Crystal & Space group & System & Functional & Remark & Result & experiment \\
\hline
CaWO4 & I41/a & +2% uniaxial strain along [001] & DFT-HSE06 & - & computed smallest valence-to-conduction band gap at the same k-point 5.838 eV; strain energy per atom 1.603 meV atom⁻¹; applied uniaxial stress (σ > 0 for tension) 1.902 GPa & - \\
Ge5SiN8 & F-43m & -1.5% biaxial strain in the (111) plane & DFT-PBEsol & - & minimum optical phonon frequency ω_min at the Γ point (imaginary modes negative) 145.4 cm-1; direction-averaged lattice contribution to the thermal conductivity at 300 K 55.32 W/mK; lattice thermal conductivity perpendicular to the c axis at 300 K 55.13 W/mK; κL,c(300 K) 55.71 W/mK; isotopically pure lattice thermal conductivity κ_pure at 300 K, averaged over x, y and z 58.88 W/mK & - \\
trigonal As₆Ga₅In & P31m & +1.5% axial strain in the [112̄0] direction & DFT-PBEsol & doubtful: the gap is so narrow that the bands may be crossed or inverted & computed band gap 0.1 eV & - \\
moganite (SiO2) & C2/c & +3% biaxial strain in the (100) plane & DFT-HSE06 & doubtful & computed band gap 7.4 eV & unstrained SiO2 (phase not stated): band gap 9.0 eV (300 K) \\
trigonal Br₂ClNa₃ & P3̄m1 & P = 0.5 GPa & DD-RSH-CAM & - & computed band gap 7.5 eV & - \\
Sr2Zn4AlInSi2 & C2 & - & HSE12 & - & computed band gap 0.0 eV & - \\
monoclinic Hf₂S₂Se₄Ti & C2 & - & r²SCAN+rVV10 & - & volume per atom 23 Å^3/atom & - \\
WC-type CMo & - & - & DFT-r2SCAN & without LO-TO splitting & highest phonon wavenumber at q = 0 (without LO–TO splitting) 607 cm-1 & - \\
monoclinic KLiMg₃O₄ & Cm & - & DFT-HSE06 & - & computed smallest valence-to-conduction band gap at the same k-point 5.095 eV & - \\
tetragonal Ag₂RuSc₃ & P4/mmm & +1% axial strain in the [001] direction & DFT-r2SCAN & - & average strain perpendicular to the loading direction -0.289 % & - \\
triclinic As₄Cd₃P₄Zn & P1 & - & r²SCAN+rVV10 & - & volume per atom 22 Å^3/atom & - \\
rhombohedral Ba₂LaO₆Ta & R3̄ & biaxially strained by -2% in the (0001) plane & HSEsol & - & computed band gap 5.1 eV & - \\
trigonal Al₅N₆Sc & P3m1 & biaxially strained by +3% in the (0001) plane & DFT-r2SCAN & - & computed band gap 3.4 eV & - \\
hexagonal BaPtS & P6₃/mmc & - & PET-OMAD-S (machine-learned potential) & - & minimum optical phonon frequency ω_min at the Γ point (imaginary modes negative) 55.40 cm-1 & - \\
Zr2SSeTe2 & P3m1 & -0.5% uniaxial strain along [11-20] & vdW-DF-cx & - & average DOS within approximately ±0.2 eV of the Fermi level 0.230 states/eV per atom & - \\
tetragonal AgF & I4/mmm & - & DFT-HSE06 & doubtful & computed smallest valence-to-conduction band gap at the same k-point 2.602 eV & AgF (Fm-3m): smallest direct gap 4.63 eV (single crystal, direct transition at zone centre) \\
monoclinic Hf₄N₄TiZr & P2/m & - & vdW-DF2 & - & volume per atom 14 Å^3/atom & - \\
RbKCd2As2 & C2/m & - & GAM & - & volume per atom 34 Å^3/atom & - \\
orthorhombic CoPtW & Imm2 & -2% axial strain in the [010] direction & DFT-HSE06 & - & average DOS within approximately ±0.2 eV of the Fermi level 0.468 states/eV per atom; average electron speed at the Fermi level 6.230 10⁵ m/s; strain energy per atom 3.745 meV atom⁻¹; applied uniaxial stress (σ > 0 for tension) -4.213 GPa & - \\
trigonal Br₆CsLiRbRh & P3m1 & (112̄0) biaxial strain, ε∥ = +3%, ε⊥ = 0 & DFT-HSE06 & - & computed smallest valence-to-conduction band gap at the same k-point 2.956 eV & - \\
cubic OZn & F4̄3m & - & DD-RSH-CAM & - & computed smallest valence-to-conduction band gap at the same k-point 3.760 eV & band gap 3.27 eV (zinc blende) \\
orthorhombic AgNiY₂ & Amm2 & - & DFT-PBEsol & - & volume per atom 22 Å^3/atom & - \\
hexagonal As₄BrKO₆ & P6/mmm & keeping the KAs₄O₆Cl lattice & DFT-HSE06 & - & computed band gap 4.3 eV & - \\
Co3Si & Pm-3m & +1.5% biaxial strain in the (111) plane & DFT-PBEsol & - & minimum optical phonon frequency ω_min at the Γ point (imaginary modes negative) 182.7 cm-1 & - \\
orthorhombic PtV₅ & Cmmm & - & DFT-HSE06 & - & minimum optical phonon frequency ω_min at the Γ point (imaginary modes negative) 142.4 cm-1 & - \\
tetragonal MoSbSi & P4/nmm & - & PET-MAD-S 1.6 (machine-learned potential) & - & Hill shear modulus 66.31 GPa; E_VRH 171.2 GPa; C11 204.6 GPa; C12 143.2 GPa; C13 91.71 GPa; C33 182.1 GPa & - \\
3R-AgInO₂ & - & -1% axial strain in the [112̄0] direction & PET-OMat-S+D3(BJ) (machine-learned potential) & without LO-TO splitting & highest phonon wavenumber at q = 0 (without LO–TO splitting) 584 cm-1 & unstrained AgInO2 (3-layer polytype, R-3m): highest zone-centre phonon 614 cm⁻¹ (powder, Raman) \\
Co2RhNi3Mg6 & Immm & +2% biaxial strain in the (001) plane & DFT-r2SCAN & without LO-TO splitting & highest phonon wavenumber at q = 0 (without LO–TO splitting) 335 cm-1 & - \\
Ag & - & - & HSEsol & - & computed band gap 0.0 eV & band gap 0 eV (a metal, no gap) \\
tetragonal BaPdSi₂Sn & I4mm & keeping the BaPdGeSi₂ lattice & mBEEF & - & average DOS within approximately ±0.2 eV of the Fermi level 0.311 states/eV per atom & - \\
tetragonal CuGeS₄Sc & I4̄ & - & DFT-PBEsol & - & incompressibility 38 GPa & - \\
orthorhombic NbRh₄Sn₂V & Cmmm & - & PET-OMat-S (machine-learned potential) & not the ground state & incompressibility 186 GPa & - \\